Computed values

| formula | space group | case | functional | result | lab value |
|---|---|---|---|---|---|
| YSc2AlN4 | I-4m2 | - | PBE | computed lowest direct bandgap 0.368 eV | - |
| Ti2Pt3Se10 | P-3m1 | -1.5% biaxial strain parallel to (11-20), zero out-of-plane strain | PBE+D3(BJ) | energy relative to the unstrained structure 4.137 meV/atom; average in-plane normal stress (+ tensile, − compressive) -2.156 GPa | - |
| HfZr2TiO8 | I-42m | (110) plane strained biaxially by -2% | r2SCAN | energy relative to the unstrained structure 4.473 meV/atom; average in-plane normal stress (+ tensile, − compressive) -3.705 GPa | - |
| BaSrRu2O6 | P4/mmm | uniaxially strained by +2% along [110], zero transverse strain | PBE | net spin moment 0.39 μ_B/atom | - |
| Ag6InPb | P4/mmm | - | LAK | average DOS within approximately ±0.2 eV of the Fermi level 0.315 states/eV per atom | - |
| MoAu7 | Im-3m | - | PBE | average DOS within approximately ±0.2 eV of the Fermi level 0.441 states/eV per atom; spin polarisation of the electronic states near the Fermi level 27.07 %; largest single-site spin moment (m_max) 2.549 μ_B | - |
| R8 germanium | - | - | GFN1-xTB (tight binding) | atomic volume 22.4 Å3/atom | Ge (Fd-3m): volume 22.63 Å³/atom (diffraction) |
| YAlN2 | P3m1 | - | revPBE | minimum optical phonon frequency ω_min at the Γ point (imaginary modes negative) 170.1 cm-1 | - |
| Tl3Cu5O4 | C2 | - | PBE0 | computed lowest direct bandgap 2.141 eV | - |
| aluminum diboride | P6/mmm | - | r2SCAN | incompressibility 193 GPa | bulk modulus 170 GPa |
| HfZrTi2O8 | P2 | - | PBE | computed energy band gap 2.81 eV | - |
| PtCu | P3m1 | (0001) plane strained biaxially by +2.25% | LDA | atomic volume 13.5 Å3/atom | - |